PET-OMat-S (machine-learned potential) predicts that Hf$_4$AlN$_3$ (space group P6$_3$/mmc) has a volume of 13.8 Å³/atom.
GFN1-xTB (tight binding) gives SnSi9 (space group I-4) a volume of 22.7 Å³/atom.
RPBE predicts that PtAu$_4$ (space group Im$\bar{3}$m) has a volume of 23.3 Å³/atom.
In the lab, unstrained CuSe2 (Pnnm) shows a volume of 19.43 Å³/atom (diffraction). DFT (PBEsol) gives petříčekite (CuSe$_2$) ((001)-plane biaxial strain: -1.6%) a volume of 18.6 Å³/atom.